Experimentally, unstrained SrTe (Fm-3m) has a smallest direct gap of 3.6 eV (optical spectroscopy). PBE0@PBE gives rock-salt strontium telluride [Fm-3m] (biaxial ε_∥ = -1.2%, (110) plane) a computed energy gap of 2.97 eV.

Measurements on unstrained SiC (2H, P63mc) find a band gap of 3.2 eV. r2SCAN+D4 gives 2H-SiC [P63mc] (+1% biaxial strain in the (0001) plane) a computed energy gap of 2.76 eV.